DFT results

Calculations on monoclinic SnGeSi<sub>2</sub>O<sub>8</sub> in P2/m with r2SCAN yield a ΔH<sub>f</sub> of -2.30 eV/atom.

With MACE-MPA-0 (machine-learned potential), we obtain for orthorhombic Ni<sub>3</sub>S in Cmcm (remark: doubtful: it relaxed to a cell whose proportions differ from the given one's by over 8%) a ΔH<sub>f</sub> of -0.12 eV/atom.

Calculations on tetragonal Cs<sub>4</sub>Li<sub>4</sub>Te<sub>3</sub>Se in I4mm with PBEsol yield a C<sub>13</sub> of 11.14 GPa, a C<sub>33</sub> of 26.15 GPa, a C<sub>44</sub> of 7.18 GPa, a ν<sub>VRH</sub> of 0.252, a polycrystalline P-wave velocity of 2.659 km/s and a S-wave velocity of the polycrystalline material of 1.531 km/s.

With PBEsol, we obtain for triclinic Ag<sub>2</sub>InAlSeS<sub>3</sub> in P1 a calculated bandgap of 0.85 eV.

With PBEsol, we obtain for Ba2GaO3Br in P4/nmm (on the lattice of Ba2InO3Br) a lowest optical-branch frequency at the BZ center (negative for an imaginary mode) of -142.3 cm⁻¹, an ε<sub>∞</sub> (isotropic average) of 4.649, an orientationally averaged refractive index in the long-wavelength limit of 2.156 and a birefringence n<sub>∥</sub> − n<sub>⊥</sub> relative to the optic axis of -0.098.

Calculations on tetragonal GaVO<sub>4</sub> in I-4 (under an applied pressure of 6 GPa) with r2SCAN yield a mean atomic volume of 12.7 Å³/atom.

With PBEsol, we obtain for VFeF6 in R-3 a C<sub>13</sub> of 10.36 GPa, a C<sub>33</sub> of 75.78 GPa, a C<sub>44</sub> of 29.64 GPa, a max. atomic spin moment m<sub>s</sub> of 3.764 μB, a ν<sub>VRH</sub> of -0.083 and a polycrystalline P-wave velocity of 3.873 km/s.

With PET-OMat-S+D3(BJ) (machine-learned potential), we obtain for CuGa3As2Te2 in P-4m2 (-0.5% biaxial strain in the (110) plane) (remark: without LO-TO splitting) a top zone-centre optical mode of 257 cm⁻¹.

With GFN1-xTB (tight binding), we obtain for WMo2S5Se in P3m1 (remark: doubtful: it relaxed to a cell whose proportions differ from the given one's by over 8%) a C<sub>13</sub> of 13.13 GPa, a C<sub>33</sub> of 81.26 GPa, a C<sub>44</sub> of 12.44 GPa and a ν<sub>VRH</sub> of 0.259.

With PBEsol+U, we obtain for rhombohedral YCrF<sub>6</sub> in R-3 (in the unit cell of BiCrF<sub>6</sub>) a max. atomic spin moment m<sub>s</sub> of 2.887 μB.

With PET-OMat-S (machine-learned potential), we obtain for cubic IrRhCdPb in F-43m (remark: without LO-TO splitting) a top zone-centre optical mode of 149 cm⁻¹.

With HSE06+D3, we obtain for trigonal Ga<sub>2</sub>TeS in P-3m1 a mean atomic volume of 26.0 Å³/atom.

With MACE-MPA-0+D3(BJ) (machine-learned potential), we obtain for triclinic In<sub>2</sub>LuAlSe<sub>2</sub>S<sub>4</sub> in P1 a mean atomic volume of 21.9 Å³/atom.

Calculations on orthorhombic Hf<sub>3</sub>CO<sub>2</sub> in Immm (biaxial ε<sub>∥</sub> = +2%, (001) plane) with CHGNet 0.3.0 (machine-learned potential) yield a mean atomic volume of 12.7 Å³/atom.

With r2SCAN+D3(BJ)-ATM, we obtain for double perovskite Ba2ScNbO6 in Fm-3m a mean atomic volume of 13.9 Å³/atom.

Calculations on monoclinic K<sub>2</sub>CaCd<sub>2</sub>Te<sub>4</sub> in C2/m with PBEsol yield a bulk modulus K of 20 GPa.

Measurements on unstrained SrO (phase not stated) find a smallest direct gap of 5.79 eV (2 K, at X). Calculations on hexagonal SrO in P6<sub>3</sub>/mmc (in the unit cell of BaO) with r2SCAN yield a calculated smallest direct gap of 2.431 eV.

With DD-r2SCANH, we obtain for rhombohedral NiYScSiO<sub>6</sub> in R3 a total magnetic moment per atom of 0.20 μ_B/atom.

Experiment gives CdCN2 (R-3m) a volume of 13.10 Å³/atom (diffraction). With HISS, we obtain for tetragonal CdCN<sub>2</sub> in I-42d a mean atomic volume of 16.7 Å³/atom.

With SevenNet-0 (machine-learned potential), we obtain for tetragonal W<sub>3</sub>Ge<sub>4</sub> in I4/mmm a ΔH<sub>f</sub> of 0.01 eV/atom.

Calculations on monoclinic AlIn<sub>3</sub>Si<sub>2</sub>S<sub>2</sub> in C2 with PBEsol yield a polycrystalline P-wave velocity of 4.693 km/s, a S-wave velocity of the polycrystalline material of 2.458 km/s and a Debye temperature (elastic) of 278.7 K.

With r2SCAN0, we obtain for rhombohedral Ba<sub>2</sub>NI in R-3m a calculated bandgap of 2.83 eV.

Calculations on tetragonal YPdZnGe<sub>2</sub> in I-4m2 (in the unit cell of YPdZnSi<sub>2</sub>) with HSE06 yield a calculated bandgap of 0.00 eV.

Calculations on CsH2I in Pmmn with WC yield a lowest optical-branch frequency at the BZ center (negative for an imaginary mode) of -145.2 cm⁻¹.

With HSE06, we obtain for tetragonal Ti<sub>3</sub>ReCo<sub>2</sub> in P4/mmm a lowest optical-branch frequency at the BZ center (negative for an imaginary mode) of 107.2 cm⁻¹.

Measurements on CdTe (F-43m) find a band gap of 1.45 eV (298 K). With HSE06, we obtain for CdTe a calculated bandgap of 1.53 eV.

With r2SCAN, we obtain for rhombohedral Hf<sub>2</sub>CrMn<sub>3</sub> in R-3m (-1.5% axial strain in the [1-100] direction) (remark: doubtful) a lowest optical-branch frequency at the BZ center (negative for an imaginary mode) of 139.9 cm⁻¹.

Experiment gives unstrained SnO2 (P42/mnm) an electron mobility of 240 cm²/(V s) (single crystal, 295 K, Hall mobility, Hall effect). With PBEsol on HSE06 bands with spin–orbit coupling, we obtain for rutile SnO2 in P42/mnm (+1.5% shear strain between [001] and [110]) a spherically averaged electron mobility μ<sub>n</sub> (300 K) of 376.8 cm2/V·s.

Calculations on rhombohedral YInSTe in R3m with optPBE-vdW yield an effective mass of electrons of 1.41 m₀.

Calculations on Rb4TlBr5 in I4 with r2SCAN yield a C<sub>44</sub> of 3.65 GPa, an ω<sub>max</sub>(Γ) of the simulation cell of 96.31 cm⁻¹, a ν<sub>VRH</sub> of 0.300, a polycrystalline P-wave velocity of 2.507 km/s, a S-wave velocity of the polycrystalline material of 1.341 km/s and a Debye temperature (elastic) of 129.8 K.

Calculations on orthorhombic SrCuH<sub>3</sub> in Cmc2<sub>1</sub> with mBJ yield a calculated smallest direct gap of 1.966 eV.

Calculations on tetragonal Ca<sub>4</sub>La<sub>2</sub>AlInO<sub>2</sub> in I4/mmm with MACE-MPA-0 (machine-learned potential) yield a lowest optical-branch frequency at the BZ center (negative for an imaginary mode) of 49.43 cm⁻¹.